{"compound": "Ag3SbO4", "space_group": "P-43n, No. 218", "method": "HSE12", "remark": "doubtful", "calculated minimum direct band gap [eV]": 1.320}
{"compound": "ordered Ga0.625Al0.375Sb0.5As0.5", "space_group": "Amm2, No. 38", "system": "uniaxial strain ε = -3% along [100]", "method": "B1WC", "calculated minimum direct band gap [eV]": 0.800}
{"compound": "MgZnO2", "space_group": "C2/m", "system": "-3% uniaxial strain along [010]", "method": "HSEsol", "calculated minimum direct band gap [eV]": 4.229, "experiment": "MgZnO2 (alloy, P63mc): band gap 4.5 eV (film)"}
{"compound": "Li2SiSe3", "space_group": "Imm2, No. 44", "method": "DFT-HSE06", "calculated minimum direct band gap [eV]": 1.826}